First-principles data

We ran PET-MAD-S 1.6 (machine-learned potential) on TaWRu3 (Cmcm, orthorhombic) and found that its lowest optical-branch frequency at the BZ center (negative for an imaginary mode) is 53.61 1/cm.
When AlVPd2 (P4/mmm, tetragonal) is calculated with DFT-PBEsol, the lowest optical-branch frequency at the BZ center (negative for an imaginary mode) is 109.6 1/cm.
When HfThBr8 (I-4m2, tetragonal) is calculated with DFT-r2SCAN, the lowest optical-branch frequency at the BZ center (negative for an imaginary mode) is 18.98 1/cm.
When Sr2Ag2PAs (P-6m2, hexagonal) (pressure: 2 GPa) is calculated with PET-MAD-S 1.6+D3(BJ) (machine-learned potential), the lowest optical-branch frequency at the BZ center (negative for an imaginary mode) is 62.34 1/cm.
When GaBP2 (P3m1, trigonal) is calculated with HSEsol, the lowest optical-branch frequency at the BZ center (negative for an imaginary mode) is 72.37 1/cm.
When 2H-WS2 (uniaxial [11-20] strain of +2.25%) is calculated with rev-vdW-DF2, the lowest optical-branch frequency at the BZ center (negative for an imaginary mode) is 24.94 1/cm, the mean phonon thermal conductivity κph at a temperature of 300 K is 115.2 W m-1 K-1, the lattice thermal conductivity perpendicular to the c axis at 300 K is 171.3 W m-1 K-1 and the isotopically pure lattice thermal conductivity κ_pure at 300 K, averaged over x, y and z is 155.8 W m-1 K-1. In experiments on unstrained WS2 (P63/mmc), the thermal conductivity is 53 W/(m K) (bilayer) and the thermal conductivity is 124 W/(m K) (in the basal plane, 295 K).
When Sn3S2Se4 (Cm, monoclinic) (+1.5% isotropic strain within the (001) plane) is calculated with r2SCAN+D3(BJ), the lowest optical-branch frequency at the BZ center (negative for an imaginary mode) is 53.66 1/cm.
When Y3CuGa2Al3 (P-62m, hexagonal) is calculated with DFT-PBEsol, the lowest optical-branch frequency at the BZ center (negative for an imaginary mode) is 117.1 1/cm, the basal-plane ρe-ph at 300 K is 40.69 uOhm cm, the phonon-limited electrical resistivity ρc at 300 K is 55.74 uOhm cm, the dimensionless electron–phonon coupling λel-ph is 0.440 and the electron mean free path at 300 K is 4.743 nm.